{"formula": "ordered InP₀.₂Sb₀.₈", "sg": "R3m, #160", "case": "-0.75% uniaxial strain along [0001]", "xc": "DFT (PBE)", "mean transverse strain [%]": 0.172}
{"formula": "Si4GeSn3", "sg": "Cmm2", "case": "+1.6% biaxial strain in the (001) plane", "xc": "rev-vdW-DF2", "density of states within about 0.2 eV of the Fermi level [states/eV per atom]": 0.030}
{"formula": "In₃Ga₂Sb₄As", "sg": "Imm2, #44", "xc": "PET-OMat-S (machine-learned potential)", "remark": "without LO-TO splitting", "top optical phonon [cm⁻¹]": 207}
{"formula": "Li₂ZrTeO₆", "sg": "R3, #146", "case": "-1.6% biaxial strain in the (0001) plane", "xc": "r²SCAN+D3(BJ)-ATM+SOC", "volume [Å³ per atom]": 10, "observed": "unstrained Li2ZrTeO6 (R3): volume 10.69 Å³/atom (diffraction)"}